With r2SCAN meta-GGA, we obtain for monoclinic CaAg₂SnF₈ (P2/m) a calculated VBM–CBM gap of 1.76 eV.
Calculations on orthorhombic Zr₂As₂SeS (Imm2) with r2SCAN meta-GGA yield a calculated VBM–CBM gap of 0.00 eV.
Calculations on hexagonal V₄GaC₂P (P6̄m2) with r2SCAN meta-GGA yield a calculated VBM–CBM gap of 0.00 eV.
With HSE06 hybrid DFT, we obtain for monoclinic C₈H₁₆N₆S₂ (C2/c) a calculated VBM–CBM gap of 2.67 eV.
Calculations on monoclinic PaTe₂At₂ (C2/m) with r²SCAN+rVV10 yield a calculated VBM–CBM gap of 0.09 eV.
Calculations on CuHfF6 (C2/m) with HSE06 hybrid DFT yield a calculated VBM–CBM gap of 4.79 eV.
Calculations on CsCdMnCl6 (C2) with r²SCAN+U+rVV10 yield a calculated VBM–CBM gap of 0.94 eV.
Calculations on tetragonal MnGaSi (I4/mmm) with HSE06 hybrid DFT yield a calculated VBM–CBM gap of 0.00 eV.
Calculations on EuFeTeO6 (P-31c) with HSE06 hybrid DFT yield a calculated VBM–CBM gap of 2.46 eV.
Calculations on orthorhombic perovskite CaMnO₃ with HSE06 hybrid DFT yield a calculated VBM–CBM gap of 2.55 eV. When it is measured, the band gap is 1.55 eV (onset of optical conductivity).
Calculations on orthorhombic Fe₂NiIr (Cmmm) with r2SCAN meta-GGA yield a calculated VBM–CBM gap of 0.00 eV.
With HSE06 hybrid DFT, we obtain for tetragonal Th₂N₂Te (I4/mmm) a calculated VBM–CBM gap of 2.35 eV.
With r2SCAN meta-GGA, we obtain for rhombohedral Mg₂Zn₁₇ (R3̄m) a calculated VBM–CBM gap of 0.00 eV.
With HSE06 hybrid DFT, we obtain for monoclinic Cu₂HfTeSeS (C2/m) a calculated VBM–CBM gap of 0.98 eV.
With HSE06 hybrid DFT, we obtain for orthorhombic LaMg₂CrN₄ (Pmn2₁) a calculated VBM–CBM gap of 1.68 eV.
With r²SCAN+rVV10, we obtain for triclinic C₁₈H₁₀Cl₂O₂ (P1̄) a calculated VBM–CBM gap of 2.15 eV.